Computed values

According to PBE, In<sub>7</sub>GaP<sub>4</sub>As<sub>4</sub> in Pmm2, no. 25 (biaxial ε<sub>∥</sub> = +1.6%, (001) plane) has a volume of 27.6 Å³/atom.
At the PBE level, TiNiAl2 in I4/mmm shows a lowest optical phonon at the zone centre (negative if imaginary) of 141.6 cm⁻¹.
According to r2SCAN+D3(BJ)-ATM, TaZrS<sub>3</sub>Te in P3m1, no. 156 has a density of states within about 0.2 eV of the Fermi level of 0.663 states/eV per atom.
At the PBEsol level, TiW<sub>3</sub>Co<sub>8</sub> in P-4m2, no. 115 shows a calculated band gap of 0.00 eV.
At the PBEsol level, B2 ErZn in Pm-3m shows a volume of 21.5 Å³/atom.
According to PET-OMat-S (machine-learned potential), MnFe<sub>2</sub>Pd<sub>4</sub>Ni<sub>5</sub> in Pmm2, no. 25 (biaxial ε<sub>∥</sub> = -2%, (001) plane) has an energy relative to the unstrained cell of 7.014 meV/atom and a mean in-plane stress, positive in tension of -4.374 GPa.
At the MACE-MPA-0 (machine-learned potential) level, Ba2SnTe4 in I4/mmm shows a formation energy of -0.93 eV/atom.
At the MACE-MPA-0+D3(BJ) (machine-learned potential) level, orthorhombic zinc monoantimonide in Pbca, no. 61 (+1% [100] uniaxial strain) shows a volume of 24.4 Å³/atom. As measured, unstrained ZnSb (Pbca) has a volume of 24.41 Å³/atom (diffraction).
At the PBEsol level, Fe<sub>2</sub>Rh<sub>3</sub>In in P-3m1, no. 164 (biaxial ε<sub>∥</sub> = +0.5%, (11-20) plane) shows a density of states within about 0.2 eV of the Fermi level of 1.043 states/eV per atom, a spin polarisation near the Fermi level of -79.78 %, a largest spin moment on one atom of 3.150 μB, an energy relative to the unstrained cell of 0.648 meV/atom and a mean in-plane stress, positive in tension of 1.486 GPa.
According to r²SCAN, K3Fe2O4 in Fdd2 has a net magnetic moment of 0.00 μB/atom.
According to PET-MAD-S 1.6 (machine-learned potential), Sn<sub>2</sub>GeSeTe<sub>2</sub> in P-3m1, no. 164 (biaxial ε<sub>∥</sub> = -1%, (10-10) plane) has an energy relative to the unstrained cell of 1.161 meV/atom and a mean in-plane stress, positive in tension of -0.683 GPa.
According to LDA, willemite-II trisilicon tetranitride in I-43d, no. 220 has a calculated band gap of 3.92 eV. Measurements on Si3N4 (amorphous) find a band gap of 5.0 eV (stoichiometric).